| compound | space group | case | method | remark | result | experiment |
|---|---|---|---|---|---|---|
| A7 antimony | - | (0001) surface plane, film 18.4 angstroms in thickness | LDA | doubtful: the k-mesh, or the interpolation on it, may be too coarse | workfunction 4.49 eV | Sb (rhombohedral, R-3m): work function 4.55 eV |
| WMoGeSi3 | Amm2 | - | PET-OMat-S (machine-learned potential) | - | volume per atom 14.0 Å³ per atom | - |
| Sb2STe2 | R3m | - | PBE+D3 | - | computed VBM–CBM gap 0.43 eV | - |
| Cd2SeTe | R3m | (11-20) surface, 6.7 Å film | PBE | - | computed lowest direct band-gap energy E_dir 1.458 eV | - |
| 4H hexagonal elemental silver | - | (0001) surface plane, film 16.3 angstroms in thickness | WC | doubtful: the k-mesh, or the interpolation on it, may be too coarse | workfunction 4.60 eV | Ag (phase not stated): work function 4.26 eV (polycrystal, not well substantiated, photoelectric) |
| InGaPSb | R3m | (11-20) surface plane, film 6.4 angstroms in thickness | PBEsol | - | CBM depth below vacuum 4.62 eV | - |
| KNaTe (potassium sodium telluride) | Pnma | (001) surface plane, film 18.5 angstroms in thickness | LDA | - | ionization potential (IP) 3.77 eV | - |
| In2Te3 (diindium tritelluride) | R-3m | isolated sheet, thickness 1 layer | PBE+D3(BJ) | - | electronic density of states near the Fermi level (within about 0.2 eV) 0.393 states/eV per atom | - |
| intermetallic PtNiZn2 | Pmmm | (110) surface plane, film 8.6 angstroms in thickness | r2SCAN | doubtful: it includes the strain energy of another functional's geometry | γ_surf 1.51 J/m^2 | - |
| TaMoSe3Te | P3m1 | - | LDA | doubtful | electronic density of states near the Fermi level (within about 0.4 eV) 0.467 states/eV per atom | - |
| RuNiSi (ruthenium nickel silicide) | Pm | - | PBEsol | - | unit-cell parameter a 5.013 Å; lattice constant b 3.872 Å; lattice parameter c 7.307 Å | - |
| bcc iron | Im-3m | (110) surface plane, film 6.0 angstroms in thickness | PBE | - | net magnetization 2.61 μ_B/atom | - |
| intermetallic CoAgAl2 | P4/mmm | (110) surface plane, film 4.0 angstroms in thickness | PBEsol | - | workfunction 4.59 eV | - |
| intermetallic MnFe3 | C2/m | (010) surface plane, film 4.8 angstroms in thickness | LDA | doubtful | electronic density of states near the Fermi level (within about 0.2 eV) 1.686 states/eV per atom | - |
| intermetallic CsBi2 | Fd-3m | substitutional Ge impurity at the Bi site (Ge_Bi), site fraction 1/16 | PET-OMAD-S (machine-learned potential) | - | substitution energy 0.81 eV | - |
| delta-TiH2 | Fm-3m | - | PBE | - | unit-cell parameter a 4.419 Å; density ρ 3.840 g/cm^3; mean distance to the closest neighbouring atom 1.913 Å; closest atom–atom distance 1.913 Å | a = 4.465 Å (diffraction), density 3.752 g/cm³ (fcc) |
| ordered Mg0.5Zn0.5Cl2 | C2/m | substitutional In impurity at the Mg site (In_Mg), biaxially strained by +1.6% in (100) (hexagonal {0001}), doped at 1 in 6 | r²SCAN+rVV10 | doubtful: it includes the strain energy of another functional's geometry | substitution energy 3.76 eV | - |
| AlVC2 | P3m1 | - | rev-vdW-DF2 | - | electronic density of states near the Fermi level (within about 0.2 eV) 0.211 states/eV per atom | - |
| ordered Hf0.75Zr0.25O2 | P-42m | neutral vacant Hf site (Va_Hf) (site 2 of 2), 24-site supercell, all Δμ = 0 relative to the elemental phases | PBEsol | - | formation energy E_f 16.77 eV | - |
| Ca2Pt3O8 (calcium platinum oxide) | R-3m | - | LDA | - | G_Hill 44.93 GPa; Young's modulus E in the Hill approximation 121.9 GPa; elastic stiffness c11 256.2 GPa; elastic stiffness c12 129.3 GPa; elastic stiffness c13 94.28 GPa; elastic stiffness c33 166.8 GPa | - |
| Sc2AlN3 | P-3m1 | neutral Sc-on-Al antisite, 24-atom cell, from the pure elements | PBEsol | - | formation energy E_f -1.15 eV | - |
| TiGeSb | P4/nmm | neutral vacant Sb site (Va_Sb), 24-site supercell, all Δμ = 0 relative to the elemental phases | SevenNet-l3i5 (machine-learned potential) | - | formation energy E_f 1.93 eV | - |
| Bi2Sb4Te9 | C2/m | sheet, 2 layers | PET-OMat-S+D3(BJ) (machine-learned potential) | - | cleaving energy 0.39 J/m^2 | - |
| intermetallic TiWRu2 | P4/mmm | (110) surface plane, film 8.4 angstroms in thickness | PBEsol | - | mean distance to the closest neighbouring atom 2.582 Å; slab thickness between the outermost nuclei 6.673 Å; closest atom–atom distance 2.542 Å | - |
| Cd2InSbS4Br2 | Cm | - | PBE | doubtful: the cell and its end members may not have kept one structure | excess enthalpy over a mechanical mixture of C2/m CdSbS2Br and C2/m CdInS2Br 17.53 meV atom⁻¹ | - |
| Al2B2As3Sb | Cm | (010) surface plane, film 9.3 angstroms in thickness | HSE06 | - | computed VBM–CBM gap 1.10 eV | - |
| intermetallic MnCoAl2 | P4/mmm | (110) surface plane, film 4.0 angstroms in thickness | PBEsol | - | mean distance to the closest neighbouring atom 2.451 Å; slab thickness between the outermost nuclei 2.181 Å; closest atom–atom distance 2.409 Å | - |
| ordered TaGa0.5Al0.5 | Pmmm | (110) surface plane, film 11.6 angstroms in thickness | PBEsol | - | γ_surf 1.86 J/m^2 | - |
| In2S2Se | Cc | - | RPBE | doubtful | electronic density of states near the Fermi level (within about 0.4 eV) 0.013 states/eV per atom | - |
| A-type gadolinia | - | (0001) surface plane, film 17.9 angstroms in thickness | PBE | - | CBM depth below vacuum 2.91 eV | Gd2O3 (Ia-3): electron affinity 2.5 eV |
| hcp technetium | P63/mmc | (10-10) surface plane, film 14.1 angstroms in thickness | PBEsol | - | γ_surf 2.94 J/m^2 | - |
| intermetallic Mo2Re | Fmmm | (100) surface plane, film 7.8 angstroms in thickness | vdW-DF-cx | - | electronic density of states near the Fermi level (within about 0.2 eV) 1.164 states/eV per atom | - |